Calculated properties

| crystal | symmetry | case | functional | remark | total magnetic moment per atom [μB/atom] | experiment |
|---|---|---|---|---|---|---|
| CrNaSe2 | P-3m1 | at 4.5 GPa | WC | - | 0.8 | CrNaSe2 (R-3m) at ambient pressure: saturation moment per atom = 0.75 μB (single crystal, in a saturating field, 2 K, SQUID magnetometry) |
| C8H32B6CrO2 | P2_1/c | at 3 GPa | r²SCAN | not the ground state; doubtful: the run may have ended in a false, metastable or unconverged electronic or spin state | 0.0 | - |